Computed values

Task: estimate the r²SCAN result for NdRhSe (P6_3/mmc).
Answer: bulk modulus 113 GPa

Q: What does r2SCAN+rVV10 give for Os4Te3Se2S3 (R3)?
A: The bulk modulus is 170 GPa.

Q: What does r2SCAN+rVV10 give for beta-GaO(OH) (Pmn2_1)?
A: The bulk modulus is 163 GPa.

Task: estimate the r2SCAN+rVV10 result for W6B2Se6S9 (P31m).
Answer: bulk modulus 49 GPa

Task: estimate the PBEsol result for Mg3N (R-3c).
Answer: bulk modulus 45 GPa

Task: estimate the r2SCAN+rVV10 result for LaBi2 (P2_1/c).
Answer: bulk modulus 49 GPa

Task: estimate the r²SCAN result for SrCaCo2N2 (P4/mmm).
Answer: bulk modulus 96 GPa

Task: estimate the r2SCAN+rVV10 result for PtSb2Te5 (P-3m1).
Answer: bulk modulus 38 GPa

When ZrTiO4 (columbite-type (alpha-PbO2), disordered cations, Pbcn) is measured, the bulk modulus is 144 GPa (ceramic, 300 K, high-pressure x-ray diffraction).
Task: estimate the r2SCAN+rVV10 result for ZrTiO4 (C2/c).
Answer: bulk modulus 231 GPa

Task: estimate the r2SCAN+rVV10 result for Sc5Os2In4 (Pbam).
Answer: bulk modulus 95 GPa

Task: estimate the r2SCAN+U result for FeAl3O6 (R3).
Answer: bulk modulus 244 GPa

Task: estimate the r²SCAN result for Ca6MgNiPt (Immm).
Answer: bulk modulus 32 GPa

Task: estimate the PBEsol result for InGa3Al2 (P4/mmm).
Answer: bulk modulus 60 GPa

Q: What does r2SCAN+U give for Al2V4O13 (C2/m)?
A: The bulk modulus is 158 GPa.

Task: estimate the r²SCAN result for AlSi2As (R3m).
Answer: bulk modulus 83 GPa

Q: What does r²SCAN give for SmNiB4 (Cmmm)?
A: The bulk modulus is 190 GPa.

Task: estimate the r²SCAN result for Ag2Sc3AsTe4 (R-3m).
Answer: bulk modulus 62 GPa

Q: What does r2SCAN+rVV10 give for BaSr2Pt3H12 (C2/c)?
A: The bulk modulus is 43 GPa.

Q: What does r²SCAN give for InGaAl2Bi3As (Cm)?
A: The bulk modulus is 47 GPa.

Q: What does r2SCAN+rVV10 give for Ag2ZnSnS4 (I-4)?
A: The bulk modulus is 65 GPa.

Task: estimate the r²SCAN result for NbMo2C2 (R-3m).
Answer: bulk modulus 290 GPa

Q: What does r²SCAN give for MgZr2N3 (Immm)?
A: The bulk modulus is 225 GPa.

Q: What does r²SCAN give for PbTiTeO6 (Pna2_1)?
A: The bulk modulus is 137 GPa.

Task: estimate the r²SCAN result for CaMnB4 (Pbam).
Answer: bulk modulus 166 GPa

Q: What does r²SCAN give for BaPbHf2(BO3)4 (R32)?
A: The bulk modulus is 108 GPa.

Task: estimate the r2SCAN+rVV10 result for ScAsS3 (Pnma).
Answer: bulk modulus 20 GPa

Q: What does r²SCAN give for Sc2B2N (R-3m)?
A: The bulk modulus is 200 GPa.

Q: What does r²SCAN give for ZrNb2C3 (Immm)?
A: The bulk modulus is 284 GPa.

Task: estimate the r²SCAN result for Fe2Pd (Cmcm).
Answer: bulk modulus 173 GPa

Q: What does r2SCAN+rVV10 give for LiNiAl2 (Fm-3m)?
A: The bulk modulus is 116 GPa.

Task: estimate the r2SCAN+rVV10 result for BiScO4 (P-42_1m).
Answer: bulk modulus 168 GPa

Task: estimate the r2SCAN+U+rVV10 result for MgTiCl6 (P-31m).
Answer: bulk modulus 15 GPa